Calculated properties

r²SCAN run on Tl2RuCl2Br4 [C2/m], -0.75% biaxial strain in the (010) plane finished: lattice constant a = 11.87 Å, lattice constant b = 7.468 Å, lattice constant c = 7.491 Å, density = 5.758 g/cm³, mean distance to the nearest neighbour = 2.623 Å, shortest distance from Ru to its first shell of neighbours = 2.293 Å
HSE06 run on orthorhombic BaSr3SeTe3 [Amm2], (010) in-plane biaxial strain of +2%, no out-of-plane cell relaxation finished: computed smallest direct gap = 2.554 eV, hole mass (harmonic mean over directions) = 0.431 m_e, energy relative to the unstrained cell = 7.927 meV/atom, mean in-plane stress, positive in tension = 1.634 GPa
r²SCAN+rVV10 run on trigonal In3BN3Sb [P3m1] finished: density of states within about 0.2 eV of the Fermi level = 0.148 states/eV per atom
TASK run on trigonal TlAgPtF6 [P312] finished: mean electron effective mass = 2.41 m_e
HLE16 run on trigonal ZrTi2Pt3Si3 [P3m1], (0001) in-plane biaxial strain of +2% finished: computed smallest direct gap = 1.184 eV
HSE06 run on tetragonal BaSr2MgAs2O [I4mm], keeping the BaSr2MgSb2O lattice finished: computed smallest direct gap = 0.860 eV
SOGGA run on monoclinic Ag5SbS4 [C2/m], ε_[100] = -2%, uniaxial finished: volume = 18.8 Å³/atom; vs expt.: unstrained Ag5SbS4 (Cmc21): volume = 20.87 Å³/atom (diffraction)
HSE06 run on trigonal SnPtS3Te [P3m1], ε_[11-20] = -1.6%, uniaxial finished: computed band gap = 0.00 eV
r²SCAN run on trigonal MgMnTeO6 [P312] (remark: not the ground state) finished: bulk modulus = 139 GPa
r²SCAN run on triclinic Fe10CoNi [P-1] finished: density of states within about 0.4 eV of the Fermi level = 0.475 states/eV per atom, spin polarisation near the Fermi level = -46.11 %, largest spin moment on one atom = 2.866 μB
HSE06 run on trigonal Eu2H3I [P-3m1] finished: formation energy = -0.98 eV/atom
HSE06 run on PbSnO2 [Pmmn] finished: computed smallest direct gap = 0.884 eV, median energy of the optical transitions = 3.620 eV
PBEsol run on cubic Cs3SF [Pm-3m] finished: lowest optical phonon at the zone centre (negative if imaginary) = -34.71 cm⁻¹, mean electronic relative permittivity = 3.861, onset of strong absorption (10 per μm) = 2.846 eV, reflectance at 589 nm = 16.08 %, refractive index at 589 nm = 2.338, extinction coefficient at 589 nm = 0.045
r²SCAN run on cubic MnZnSc4Se8 [F-43m] finished: density = 4.562 g/cm³, mean distance to the nearest neighbour = 2.557 Å, lattice constant a = 11.07 Å, mean distance from the Mn site to its 4 nearest neighbours = 2.517 Å
PBEsol run on monoclinic BiSb3Te6 [C2/m], C2/m ordered phase, 37% dissimilar pairs finished: density = 7.170 g/cm³, mean distance to the nearest neighbour = 3.069 Å
HSE06 run on monoclinic Co2Ru4Ni6Cu3 [C2/m] (remark: doubtful: the run may have ended in a false, metastable or unconverged electronic or spin state) finished: net magnetic moment = 0.69 μB/atom